| Compound | Space group | Case | expt. | Method | Remark | Result |
|---|---|---|---|---|---|---|
| trigonal Ta6CN2 | No. 162 | - | - | DFT (PBEsol) | - | stiffness matrix element C33 495.2 GPa; stiffness matrix element C44 168.4 GPa; VRH Poisson's ratio 0.290; isotropic aggregate V_P 5.601 km s⁻¹; isotropic aggregate V_S 3.047 km s⁻¹; θ_D^el 427.7 K |
| orthorhombic carborundum (SiC) | No. 44 | - | SiC (24-layer polytype, R3m): volume = 10.37 Å³/atom (diffraction) | DFT (PBEsol) | - | atomic volume 11 Å³ per atom |
| orthorhombic PbSr3O4 | No. 38 | +3% biaxial strain in the (100) plane | - | r2SCAN+rVV10+SOC | - | atomic volume 18 Å³ per atom |
| orthorhombic ordered Ta3Te1.5S0.5 | No. 38 | - | - | rVV10 | - | E_f -0.3 eV/atom |
| orthorhombic SnHgSe | No. 67 | at 4.5 GPa | - | AM05 | - | D(E) averaged from about 0.2 eV below to about 0.2 eV above E_F 0.141 states/eV per atom |
| orthorhombic WV2Ge2Si4 | No. 21 | - | - | DFT (PBEsol) | - | wavenumber of the lowest-lying optical phonon at the Brillouin zone centre (negative if imaginary) 144.3 cm-1; electron-phonon coupling strength λ 0.244; electron mean free path (EMFP) at 300 K 7.628 nm |
| tetragonal ordered In0.5Al0.5As0.25P0.75 | No. 115 | - | - | DFT (PBEsol) | - | bulk modulus 73 GPa |
| VCo2 | Immm | - | - | DFT (PBEsol) | without LO-TO splitting | highest-frequency Γ mode without LO–TO splitting 273 cm-1 |
| cubic PdNi3Si8 | No. 221 | - | - | HSE06 hybrid DFT | doubtful: it includes the strain energy of another functional's geometry | E_f -0.3 eV/atom |
| tetragonal ordered LaRuSi0.75Ge0.25 | No. 107 | - | - | PBEsol+DMFT | - | maximum long-time d-shell magnetic moment in the paramagnetic phase 0.044 μB; largest instantaneous d-shell magnetic moment 1.454 μB; quasiparticle mass renormalization 1.043 |
| tetragonal PbHf3Ba4O12 | No. 123 | - | - | DFT (PBEsol) | - | atomic volume 15 Å³ per atom |
| SrSnO3 | C2/m | - | - | DFT (PBEsol) | without LO-TO splitting | highest-frequency Γ mode without LO–TO splitting 683 cm-1 |
| orthorhombic Sn3Rh3Zr3Li2Na | No. 44 | at 3 GPa | - | HSE06 hybrid DFT | - | wavenumber of the lowest-lying optical phonon at the Brillouin zone centre (negative if imaginary) 105.6 cm-1 |
| Cd3HgTe4 | R3m | +0.75% uniaxial strain along [1-100] | - | HSE06 hybrid DFT | without LO-TO splitting | highest-frequency Γ mode without LO–TO splitting 154 cm-1 |
| tetragonal Zn3Ni2Ru | No. 123 | - | - | MACE-MPA-0 (machine-learned potential) | without LO-TO splitting | highest-frequency Γ mode without LO–TO splitting 205 cm-1 |
| orthorhombic GaY3Se2 | No. 71 | -1% biaxial strain in the (001) plane | - | r2SCAN meta-GGA | - | distance from Se to its farthest first-shell neighbor 2.935 Å; (001) out-of-plane strain 0.694 % |
| Y2AuCu | P4/mmm | - | - | r2SCAN+D3(BJ)-ATM | - | ab-plane ρ × λ 13.41 10⁻¹⁶ Ω m²; (ρλ)_c 11.11 10⁻¹⁶ Ω m² |
| caesium bismuth bromide perovskite | - | - | optical gap = 2.66 eV (powder, diffuse reflectance) | GW (G0W0@r2SCAN) | - | calculated electronic band gap 4.2 eV |
| orthorhombic IrRu5Nb2 | No. 38 | - | - | DFT (PBEsol) | - | atomic volume 14 Å³ per atom |
| tetragonal SnLa4Se3 | No. 139 | - | - | r2SCAN+D3(BJ) | - | atomic volume 30 Å³ per atom |
| 1T-tantalum(IV) selenide | - | +1% uniaxial strain along [1-100] | unstrained TaSe2 (P63/mmc): volume = 21.75 Å³/atom (diffraction) | rVV10 | - | atomic volume 23 Å³ per atom |
| Ag2CaSiTe4 | I-42m | - | - | vdW-DF-cx | doubtful: it includes the strain energy of another functional's geometry | E_f -0.3 eV/atom |
| tetragonal MoW2Ta3 | No. 123 | - | - | rev-vdW-DF2 | - | E_f -0.1 eV/atom |
| monoclinic IrCs4O4 | No. 12 | - | - | DFT (PBEsol) | - | net spin moment 0.3 μB per atom |
| orthorhombic Co2Mo | No. 63 | at 20 GPa | - | HSE06 hybrid DFT | - | D(E) averaged from about 0.2 eV below to about 0.2 eV above E_F 0.554 states/eV per atom |
| monoclinic Ga2AuCu3Ca4 | No. 8 | +1% biaxial strain in the (001) plane | - | PET-MAD-S 1.6 (machine-learned potential) | - | atomic volume 21 Å³ per atom |
| monoclinic selenium(IV) fluoride (SeF4) | No. 4 | at 1 GPa | - | rVV10 | - | length of lattice vector b 5.265 Å; crystal density 3.493 g/cm3; average distance from each atom to its closest neighbor 1.813 Å; minimum first-shell distance around Se 1.743 Å; distance from Se to its farthest first-shell neighbor 1.925 Å |
| orthorhombic ordered YSi0.5Ge0.5 | No. 38 | - | - | r2SCAN meta-GGA | - | calculated electronic band gap 0.0 eV |
| tetragonal AgTiHf | No. 129 | - | - | HSE06 hybrid DFT | without LO-TO splitting | highest-frequency Γ mode without LO–TO splitting 292 cm-1 |
| tetragonal Y2S | No. 129 | - | - | DFT-LDA | - | D(E) averaged from about 0.2 eV below to about 0.2 eV above E_F 0.881 states/eV per atom |
| BeZnSi2P4 | I-4 | - | - | DFT (PBEsol) | - | direction-averaged hole mass m_h (harmonic mean) 0.293 m₀; G_VRH 62.11 GPa; VRH Young's modulus 153.1 GPa; stiffness matrix element C11 153.9 GPa; stiffness matrix element C12 63.68 GPa |
| monoclinic Bi2Te2O7 | No. 12 | +2% uniaxial strain along [100] | - | r2SCAN meta-GGA | without LO-TO splitting | highest-frequency Γ mode without LO–TO splitting 713 cm-1 |